Simulation summary

Calculations on RbPSe$_{6}$ (Pca2$_{1}$) with r2SCAN+D4 yield an a of 11.934 Å, a lattice parameter b of 6.931 Å and a c lattice constant of 11.555 Å. In the lab, it shows a = 11.776, b = 6.858, c = 11.46 Å (293 K, diffraction, on the paper's own axes).

With HSE06+D3, we obtain for dipotassium disilicate (Cc) an a of 16.109 Å, a lattice parameter b of 11.188 Å, a c lattice constant of 9.833 Å and a beta of 115.71 °.

Calculations on Pb3BiV3O12 (Cc) with vdW-DF-cx yield an a of 10.743 Å, a lattice parameter b of 15.184 Å, a c lattice constant of 9.298 Å and a beta of 125.29 °.

Calculations on tetragonal BiOBr (P4/nmm) with r2SCAN0 yield an a of 3.899 Å and a c lattice constant of 8.526 Å. As measured, it has a = 3.926, c = 8.103 Å (PbFCl type, 298 K).